Within PBE+D3(BJ), tantalum diselenide [P6$_{3}$/mmc] is found to have a mean density of states in a window of roughly ±0.2 eV centred on E$_{F}$ of 0.813 states/eV per atom.
Within LDA, MnO2 [Fd-3m] is found to have a maximum local spin moment of 2.708 μ_B. In the lab, MnO2 (P42/mnm) shows an ordered moment of 2.34 μB (for Mn).
simple cubic bismuth was studied in LDA, where its bulk modulus equals 55 GPa. When Bi (R-3m) is measured, the bulk modulus is 31.5 GPa (298 K, isothermal).
Within LDA, TaVS5 [Pm] is found to have a mean density of states in a window of roughly ±0.2 eV centred on E$_{F}$ of 0.489 states/eV per atom.
Li6O2ClBr [P4/mmm] (+3.6% uniaxial strain along [001]) was studied in MACE-MPA-0 (machine-learned potential), where its V/N equals 12.6 Å^3/atom.
Cd3Ga8 [Immm] was studied in PBEsol (remark: doubtful: it relaxed to a cell whose proportions differ from the given one's by over 8%), where its V/N equals 19.8 Å^3/atom.
A freestanding sheet of antimony sulfide (in-plane strain: +2.25%, biaxial) was studied in HSE06@PBE, where its computed E$_{gap}$ equals 1.71 eV.
ordered Sn$_{0.5}$Ge$_{0.5}$SSe [P2/m] was studied in rev-vdW-DF2, where its lowest ω$_{opt}$(Γ) (< 0 if imaginary) equals 66.76 cm^-1.